{"formula": "Ba3N28Si16Y2Zr2", "sg": "P3m1, #156", "xc": "r2SCAN meta-GGA", "crystallographic density D_x [g/cc]": 4.43, "decomposition energy ΔE_d (compound minus competing phases) [meV per atom]": 42, "cohesive energy E_c [eV per atom]": 6.01}
{"formula": "GaSi2As", "sg": "R3m", "xc": "HSE06 hybrid DFT", "calculated bandgap [eV]": 1.29}
{"formula": "Ni16AlSi7O32", "sg": "P-43m", "xc": "r²SCAN+U", "elastic shear modulus [GPa]": 103, "elastic modulus (E) [GPa]": 267}
{"formula": "CF2Y2", "sg": "P-3m1, #164", "xc": "DD-RSH-CAM with spin-orbit coupling", "calculated excess of the smallest direct bandgap over the fundamental bandgap at the DD-RSH-CAM level [eV]": 0.19}
{"formula": "Li2LuN3Si", "sg": "C2/m, #12", "xc": "r2SCAN meta-GGA", "crystallographic density D_x [g/cc]": 5.57, "decomposition energy ΔE_d (compound minus competing phases) [meV per atom]": 180, "cohesive energy E_c [eV per atom]": 5.00}
{"formula": "Ba24PbS56Th7", "sg": "Amm2, #38", "xc": "r²SCAN+rVV10", "calculated bandgap [eV]": 0.00}
{"formula": "IrPtRe", "sg": "Pnma, #62", "xc": "r²SCAN+rVV10", "calculated bandgap [eV]": 0.00}
{"formula": "Mg6TiO8", "sg": "C2/m", "xc": "HSE06 hybrid DFT", "V/N [Å³ per atom]": 9.9}
{"formula": "AsCaLi", "sg": "Pnma, #62", "xc": "r²SCAN+rVV10", "crystallographic density D_x [g/cc]": 3.34, "decomposition energy ΔE_d (compound minus competing phases) [meV per atom]": -85, "cohesive energy E_c [eV per atom]": 3.54}
{"formula": "As2CsNaSi", "sg": "Fddd, #70", "xc": "r2SCAN meta-GGA", "V/N [Å³ per atom]": 30.0}
{"formula": "Sc2C", "sg": "P-3m1", "case": "(0001) surface", "xc": "r2SCAN meta-GGA", "remark": "on (0001), next to Sc", "r2SCAN final-state (FS) energy of H2 split into neighbouring adsorbates [eV]": -2.06}
{"formula": "AuIrPt6Si4", "sg": "P-43m, #215", "xc": "r2SCAN meta-GGA", "V/N [Å³ per atom]": 15.5}
{"formula": "LaNi2Rh3", "sg": "P6/mmm, #191", "xc": "r2SCAN meta-GGA", "K_0 [GPa]": 176}
{"formula": "Mg17N24Ta8", "sg": "C2/m, #12", "xc": "DFT (PBEsol)", "V/N [Å³ per atom]": 10.4}
{"formula": "Ga2N", "sg": "Cm, #8", "xc": "r2SCAN meta-GGA", "E_form [eV per atom]": -0.34}
{"formula": "(01-1) Cd14GeTe16 surface", "sg": "P1, #1", "xc": "r²SCAN+rVV10", "surface energy σ [J m⁻²]": 0.38}
{"formula": "cesium hexaiodoplatinate(IV)", "sg": "Fm-3m, #225", "experiment": "optical gap 1.3 eV (powder, UV-vis-NIR with integrating sphere)", "xc": "HSE06 hybrid DFT", "calculated bandgap [eV]": 1.33}
{"formula": "KNi2GaO6", "sg": "P-31m", "xc": "r²SCAN+U", "K_0 [GPa]": 69}
{"formula": "Li3Zn3GaAs4", "sg": "P-43m", "xc": "r2SCAN meta-GGA", "net magnetic moment μ [μ_B/atom]": 0.00}
{"formula": "CaMg15O16", "sg": "Cmmm", "case": "temperature: 1600", "xc": "PET-MAD, by classical dynamics at 300 K", "linear thermal expansion coefficient at 300 K from molecular dynamics with a universal interatomic potential [ppm/K]": 15.8}
{"formula": "(001) Cd2Ga3Ni4 surface", "sg": "I4/mmm, #139", "case": "nonmagnetic calculation", "xc": "r2SCAN meta-GGA", "surface energy σ [J m⁻²]": 0.75}
{"formula": "ordered Sn0.25Ge0.75O2", "sg": "Cmmm, #65", "xc": "r2SCAN meta-GGA", "K_0 [GPa]": 237}
{"formula": "LaMnO6Ti2", "sg": "Pmc21, #26", "xc": "r2SCAN meta-GGA", "E_form [eV per atom]": -3.15}
{"formula": "Ni26Pt4Au2GaGe30B", "sg": "Pm", "xc": "r2SCAN meta-GGA", "decomposition energy ΔE_d (compound minus competing phases) [meV per atom]": 38, "density of states at the Fermi energy [per eV per atom]": 0.28}
{"formula": "B12BaBi5Zr9", "sg": "P31m, #157", "xc": "a learned potential, on a structure that the potential relaxed and DFT didn't", "mean atomic volume of the structure optimised with a machine-learned potential and not with DFT [Å³ per atom]": 16.46, "E_f (MLIP energy and geometry, not DFT-relaxed) [eV per atom]": -0.838, "MLIP energy above competing phases (MLIP-relaxed structure, no DFT relaxation) [meV per atom]": 81}
{"formula": "Hf3Pt4", "sg": "R-3, #148", "xc": "r2SCAN meta-GGA", "elastic shear modulus [GPa]": 41, "elastic modulus (E) [GPa]": 115}
{"formula": "Ag8Al15Cu8S32Tl", "sg": "P-4, #81", "xc": "r²SCANh", "V/N [Å³ per atom]": 19.9}
{"formula": "O5TeZr", "sg": "P21/c, #14", "xc": "r2SCAN meta-GGA", "V/N [Å³ per atom]": 12.2}
{"formula": "L12 FePt3", "sg": "Pm-3m", "experiment": "formation enthalpy -82.6 kJ/mol, or -0.214 eV per atom (give or take 0.024)", "xc": "r2SCAN meta-GGA", "E_form [eV per atom]": -0.30}
{"formula": "Cs2Li2CuGaS4", "sg": "Ibam", "case": "(001) surface", "xc": "r2SCAN meta-GGA", "surface energy σ [J m⁻²]": 0.30}
{"formula": "Ca7Cl4Cu6O12Y", "sg": "Amm2, #38", "xc": "r²SCAN+rVV10", "elastic shear modulus [GPa]": 55, "elastic modulus (E) [GPa]": 138}
{"formula": "Al2Rh3Ti", "sg": "Cmmm, #65", "xc": "r²SCAN-L", "E_form [eV per atom]": -0.99}